Computed values

rutile titanium dioxide was studied in r2SCANh, where its calculated band-gap energy equals 3.10 eV. Experimentally, it has a band gap of 3.0 eV (rutile, direct).

Within CAM-B3LYP, trigonal BaCu2GeS4 (space group P3_121, trigonal) (using the r²SCAN-relaxed structure) is found to have a calculated band-gap energy of 5.14 eV. In the lab, it shows a band gap of 2.49 eV (UV-vis diffuse reflectance).

Within r2SCAN+D4, monoclinic Li2WO3(TeO3) (space group P2_1/c, monoclinic) is found to have a calculated band-gap energy of 3.98 eV.

Within HSE06+D3, monoclinic Bi2Mo2O9 (space group P2_1/c, monoclinic) (remark: D3 may have made this false) is found to have a calculated band-gap energy of 3.76 eV. Measurements on it find an optical gap of 2.7 eV (direct transition assumed, diffuse reflectance Tauc plot).

Within r2SCAN0, α-NbO2 (space group I41/a) is found to have a calculated band-gap energy of 2.40 eV. Measurements on it find a band gap of 0.88 eV.

Within DD-RSH-CAM with spin-orbit coupling, monoclinic tin niobate (space group C2/c, monoclinic) (using the r²SCAN-relaxed structure) is found to have a calculated band-gap energy of 2.82 eV. Experimentally, SnNb2O6 (C2/c) has a band gap of 2.4 eV.

trigonal selenium was studied in PBE0, where its calculated band-gap energy equals 3.10 eV. In the lab, it shows a band gap of 1.79 eV (hexagonal (grey, metallic), 300 K).

monoclinic gallium trichloride (space group C2/m, monoclinic) was studied in PBE0, where its calculated band-gap energy equals 6.60 eV.

monoclinic CuNb3O8 (space group P2_1/c, monoclinic) (using the r²SCAN-relaxed structure) was studied in HISS, where its calculated band-gap energy equals 2.21 eV. In experiments on it, the band gap is 1.3 eV (300 K).

Within DD-r2SCANH with spin-orbit coupling, orthorhombic silicon diselenide (space group Ibam, orthorhombic) (geometry from r2SCAN plus rVV10 nonlocal correlation) is found to have a calculated band-gap energy of 3.29 eV. When SiSe2 (phase not stated) is measured, the band gap is 2.4 eV.

scheelite-type strontium molybdate was studied in PBE0, where its calculated band-gap energy equals 6.19 eV.

monoclinic K3CdB5O10 (space group P2_1/c, monoclinic) (using the r²SCAN-relaxed structure) was studied in HSE06 with spin-orbit coupling, where its calculated band-gap energy equals 5.67 eV.

Within r2SCAN0, KI (space group Fm-3m) (on the r2SCAN+rVV10 structure) is found to have a calculated band-gap energy of 6.06 eV. Measurements on it find a band gap of 6.0 eV (rocksalt).

Within revPBE+D3, Si2ON2 (space group Cmc21) is found to have a calculated band-gap energy of 5.34 eV.

Na3WO4Cl (space group P4/nmm) (on the r2SCAN structure) was studied in HISS, where its calculated band-gap energy equals 7.06 eV.

tetragonal Ba4Ga4SnSe12 (space group P-42_1c, tetragonal) (geometry from r2SCAN plus rVV10 nonlocal correlation) was studied in G0W0 from r2SCAN, plus r2SCAN's shift by spin-orbit coupling, where its calculated band-gap energy equals 2.79 eV. When it is measured, the band gap is 2.16 eV (tetragonal).

Within PBE0, calomel (mercury(I) chloride) (geometry from r2SCAN plus rVV10 nonlocal correlation) is found to have a calculated band-gap energy of 3.99 eV. Experimentally, it has a band gap of 3.5 eV.

CsLiSO4 (space group Pnma) was studied in r2SCAN+rVV10, where its calculated band-gap energy equals 6.15 eV.

rock-salt RbF (space group Fm-3m) (on the r2SCAN structure) was studied in DD-RSH-CAM with spin-orbit coupling, where its calculated band-gap energy equals 11.77 eV. In experiments on it, the band gap is 10.3 eV (NaCl structure).

double perovskite Ca2InNbO6 was studied in HSE06, where its calculated band-gap energy equals 5.15 eV.

Within r2SCAN0, orthorhombic Cu2MgSiS4 (space group Pmn2_1, orthorhombic) is found to have a calculated band-gap energy of 4.12 eV. In the lab, it shows a band gap of 3.2 eV (orthorhombic).

ZnAl2O4 spinel (space group Fd-3m) (on the r2SCAN structure) was studied in r2SCAN's gap plus its shift to 300 K, by r2SCAN's harmonic phonons, and in part a learned potential's expansion of a structure that it relaxed and DFT didn't, where its calculated band-gap energy equals 4.13 eV.

monoclinic Na2Zn3(SeO3)4 (space group C2/c, monoclinic) (using the r²SCAN-relaxed structure) was studied in B3LYP, where its calculated band-gap energy equals 5.48 eV.

Within r2SCAN0, trigonal magnesium antimonide is found to have a calculated band-gap energy of 1.48 eV. In the lab, it shows a band gap of 0.82 eV (0 K).

Tl2Te3 (space group Cc) (on the r2SCAN+rVV10 structure) was studied in HSE06 with spin-orbit coupling, where its calculated band-gap energy equals 0.51 eV. Measurements on Tl2Te3 (C2/c) find a band gap of 0.7 eV (single crystal, conductivity and Hall effect).

Within SCAN, monoclinic bismuth manganite (space group C2/c, monoclinic) is found to have a calculated band-gap energy of 0.20 eV. Experiment gives it a band gap of 0.9 eV (monoclinic distorted perovskite, powder, soft X-ray emission and absorption).

rhombohedral Sb (space group R-3m) was studied in HSEsol, where its calculated band-gap energy equals 0.00 eV. Experimentally, Sb (amorphous) has a band gap of 0.1 eV.

Co4Nb2O9 (space group P-3c1) was studied in PBE0, where its calculated band-gap energy equals 4.19 eV.

Within HSE06, orthorhombic Sr2Bi2O5 (space group Pnma, orthorhombic) (using the r²SCAN-relaxed structure) is found to have a calculated band-gap energy of 3.22 eV.

Within G0W0 from r2SCAN, orthorhombic CsYCdSe3 (space group Cmcm, orthorhombic) (geometry from r2SCAN plus rVV10 nonlocal correlation) is found to have a calculated band-gap energy of 3.74 eV. In experiments on it, the optical gap is 2.54 eV (for light along the 11.1 Å axis, at an unstated temperature, by optical absorption, on a single crystal).

hexagonal terbium indate (space group P6_3cm, hexagonal) (using the r²SCAN-relaxed structure) was studied in mTASK (remark: 4f levels left out), where its calculated band-gap energy equals 3.76 eV.

2H-molybdenum diselenide (geometry from r2SCAN plus rVV10 nonlocal correlation) was studied in PBEsol+DMFT at 600 K with a fixed double counting, paramagnetic, where its calculated band-gap energy equals 0.90 eV. In experiments on it, the band gap is 1.1 eV (layer-type).